First-principles data

Q: What does r²SCAN give for Ca2MgBiSb (Cmc2_1)?
A: The index of refraction for a-polarized light is 3.213, the refractive index for light polarized along the b axis is 3.241 and the refractive index for polarisation parallel to the c-axis is 3.182.

Task: estimate the r²SCAN result for Lu2Si2O7 (P43212).
Answer: refractive index for light polarized perpendicular to the c axis 1.818 and refractive index for polarisation parallel to the c-axis 1.804
As measured, Lu2Si2O7 (C2/m) has a refractive index of 1.74 (Ce-doped).

Q: What does r2SCAN and r2SCAN+rVV10 give for TlSbP2S6 (P2_1)?
A: The refractive index for light polarized along the b axis is 2.497, the index of refraction (polarization at polar angle 61° from z, azimuth 180° from x) is 2.533 and the index of refraction (polarization at polar angle 29° from z, azimuth 0° from x) is 2.687.

Task: estimate the r²SCAN result for SrYAl3O7 (Cmm2).
Answer: index of refraction for a-polarized light 1.762, refractive index for light polarized along the b axis 1.734 and refractive index for polarisation parallel to the c-axis 1.742

Task: estimate the r²SCAN result for ordered MoSe0.5S1.5 (P3m1).
Answer: refractive index for light polarized perpendicular to the c axis 3.891 and refractive index for polarisation parallel to the c-axis 2.462

Task: estimate the r²SCAN result for CuAlSnSe4 (I-4).
Answer: refractive index for light polarized perpendicular to the c axis 2.842 and refractive index for polarisation parallel to the c-axis 2.928

Task: estimate the r²SCAN result for β-AgI.
Answer: refractive index for light polarized perpendicular to the c axis 2.155 and refractive index for polarisation parallel to the c-axis 2.172
In the lab, it shows a refractive index of 2.21 (hexagonal, at 589 nm, in the basal plane, 298 K) and a refractive index of 2.229 (hexagonal, at 589 nm, along c).

Q: What does r²SCAN give for ordered CdSe0.5S0.5 (P3m1)?
A: The refractive index for light polarized perpendicular to the c axis is 2.423 and the refractive index for polarisation parallel to the c-axis is 2.434.
In the lab, CdSe0.5S0.5 (alloy, P63mc) shows a refractive index of 2.35 (film, transmission).